Computed values

tetragonal NaLi3Se2 (space group P-4m2) / MACE-MPA-0 (machine-learned potential) / arithmetic mean of the Voigt and Reuss shear moduli 18.94 GPa / Young's modulus E in the Hill approximation 47.24 GPa / elastic stiffness c11 59.33 GPa / elastic stiffness c12 16.43 GPa / elastic stiffness c13 17.47 GPa / elastic stiffness c33 58.75 GPa
tetragonal BaMg2Sb2 (space group I4/mmm) / r2SCAN+rVV10 / atomic volume 30.6 A^3/atom [observed: BaMg2Sb2 (P-3m1): volume 31.92 Å³/atom (diffraction)]